{"compound": "calcite calcium carbonate", "space_group": "R-3c, no. 167", "system": "at 5 GPa", "method": "DFT-LDA", "computed lowest direct bandgap [eV]": 5.151}
{"compound": "Pb2SnSTe2", "space_group": "P3m1, no. 156", "system": "-1.6% biaxial strain in the (0001) plane", "method": "PET-OMat-S (machine-learned potential)", "minimum optical phonon frequency ω_min at the Γ point (imaginary modes negative) [cm-1]": 41.88}
{"compound": "ordered BCl1.5I1.5", "space_group": "Pm, no. 6", "method": "rVV10", "remark": "without LO-TO splitting", "maximum zone-center phonon frequency (no LO-TO splitting) [cm-1]": 872}
{"compound": "TiRuAl", "space_group": "P-62m, no. 189", "method": "MACE-MPA-0 (machine-learned potential)", "average volume per atom [Å³ per atom]": 15.0}
{"compound": "FeTaF6", "space_group": "Fm-3m, no. 225", "method": "r²SCAN", "average volume per atom [Å³ per atom]": 16.2}
{"compound": "La2NiO2", "space_group": "I4/mmm, no. 139", "system": "on the lattice of La2NiN2", "method": "r²SCAN", "minimum optical phonon frequency ω_min at the Γ point (imaginary modes negative) [cm-1]": 95.85}
{"compound": "TiSe2", "space_group": "P42/mnm", "method": "HSE", "average volume per atom [Å³ per atom]": 22.5, "observed": "TiSe2 (P-3m1): volume 21.60 Å³/atom (diffraction)"}
{"compound": "NbZn", "space_group": "P21/m, no. 11", "system": "on the lattice of MoZn", "method": "r²SCAN", "remark": "doubtful", "mean magnitude of the group velocity on the Fermi surface [10⁵ m/s]": 3.723}
{"compound": "EuPdGe3", "space_group": "I4mm, no. 107", "system": "on the lattice of EuNiGe3", "method": "r²SCAN", "remark": "without LO-TO splitting", "maximum zone-center phonon frequency (no LO-TO splitting) [cm-1]": 269}
{"compound": "ordered Sc2In0.5Al0.5", "space_group": "P-6m2, no. 187", "method": "rev-vdW-DF2", "remark": "doubtful: it includes the strain energy of another functional's geometry", "E_f [eV atom⁻¹]": -0.37}
{"compound": "K2LiGaF6", "space_group": "Fm-3m, no. 225", "method": "GGA-PBEsol", "E_f [eV atom⁻¹]": -2.87}
{"compound": "Cu3Au-type MnNi3", "system": "-1% uniaxial strain along [110]", "method": "PET-OMat-S (machine-learned potential)", "average volume per atom [Å³ per atom]": 11.2, "observed": "unstrained MnNi3 (Pm-3m): volume 11.60 Å³/atom (diffraction)"}
{"compound": "FeRh2In", "space_group": "Fm-3m, no. 225", "method": "r²SCAN", "minimum optical phonon frequency ω_min at the Γ point (imaginary modes negative) [cm-1]": 162.2}
{"compound": "Ti3ZnC", "space_group": "P63/mmc, no. 194", "method": "DFT-LDA", "E_f [eV atom⁻¹]": -0.45}
{"compound": "MnCo5Ni2", "space_group": "I4/mmm, no. 139", "system": "on the lattice of MnCo5Pt2", "method": "PBEsol+DMFT", "largest lasting magnetic moment of any d shell in the paramagnetic regime [μ_B]": 3.663, "highest instantaneous on-site magnetic moment of the d electrons [μ_B]": 3.794}
{"compound": "W3Ge2Si4", "space_group": "C222, no. 21", "method": "HSE", "E_f [eV atom⁻¹]": -0.13}